We ran LDA on Cu3Au-type TiPt3 and found that its volume per atom is 14.5 Å³/atom. In the lab, it shows a volume of 14.80 Å³/atom (diffraction).
When MgAg3 (I4/mmm, tetragonal) is calculated with PET-OMat-S (machine-learned potential), the volume per atom is 17.9 Å³/atom. In experiments on MgAg3 (Pm-3m), the volume is 17.34 Å³/atom (diffraction).
We ran SCAN+rVV10 on K3BiTe4 (I-43m, cubic) and found that its volume per atom is 37.5 Å³/atom.
We ran HSE06 on BaCa4Cd (P4/mmm) (-1.5% biaxial strain in the (001) plane) and found that its volume per atom is 41.6 Å³/atom.
When CdHg3ZnS5 (R3m, rhombohedral) (at 1 GPa) is calculated with HSE06, the volume per atom is 24.3 Å³/atom.
We ran SCAN on NaLaAuBi (F-43m) and found that its volume per atom is 27.2 Å³/atom.
When LaCo2B2 (I4/mmm, tetragonal) (at 6 GPa) is calculated with r2SCAN, the volume per atom is 12.7 Å³/atom.
We ran PET-OMat-S+D3(BJ) (machine-learned potential) on In2Ga2Te5Se (Cm, monoclinic) and found that its volume per atom is 30.5 Å³/atom.
When indium phosphate (Cmmm, orthorhombic) is calculated with SevenNet-l3i5 (machine-learned potential), the volume per atom is 10.3 Å³/atom. Experiment gives InPO4 (Cmcm) a volume of 11.75 Å³/atom (diffraction).
When cesium oxide (Fm-3m, cubic) is calculated with PET-MAD-S 1.6+D3(BJ) (machine-learned potential), the volume per atom is 30.6 Å³/atom. In experiments on Cs2O (R-3m), the volume is 33.10 Å³/atom (diffraction).
When V2Te (P4/nmm, tetragonal) is calculated with rVV10, the volume per atom is 18.8 Å³/atom.
When KAgGa2S4 (I-42m, tetragonal) is calculated with PET-MAD-S 1.6 (machine-learned potential), the volume per atom is 23.9 Å³/atom.
When Y3InCu4O8 (R-3m, rhombohedral) is calculated with r2SCAN, the volume per atom is 15.0 Å³/atom.
We ran PET-OMat-S (machine-learned potential) on RbNbTe2 (P-6m2, hexagonal) and found that its volume per atom is 30.2 Å³/atom.
When chalcopyrite ZnSnP2 (I-42d) (+0.8% uniaxial strain along [001]) is calculated with PBEsol, the volume per atom is 22.3 Å³/atom.
We ran r2SCAN on AuAlS2 (I4/mcm, tetragonal) and found that its volume per atom is 19.5 Å³/atom.
We ran r2SCAN on Zn2SeTe (I-42d, tetragonal) and found that its volume per atom is 25.5 Å³/atom.
When Fe7Al2 (P-3m1, trigonal) (at 9 GPa) is calculated with r2SCAN+rVV10, the volume per atom is 11.4 Å³/atom.
We ran MACE-MPA-0 (machine-learned potential) on Ba2LaNbO6 (C2/m, monoclinic) and found that its volume per atom is 16.7 Å³/atom. Experimentally, it has a volume of 15.61 Å³/atom (300 K, diffraction).
When Al2P2SeS5 (Cm, monoclinic) is calculated with rVV10, the volume per atom is 23.3 Å³/atom.
When Mo3As2P (P-62c, hexagonal) is calculated with PBEsol, the volume per atom is 15.3 Å³/atom.
We ran MACE-MPA-0 (machine-learned potential) on Al3GaSiO8 (Cm, monoclinic) and found that its volume per atom is 10.1 Å³/atom.
When SnPo (F-43m, cubic) is calculated with OFR2, the volume per atom is 46.4 Å³/atom.
We ran r2SCAN on ZnAl2SeS3 (Cm, monoclinic) and found that its volume per atom is 21.5 Å³/atom.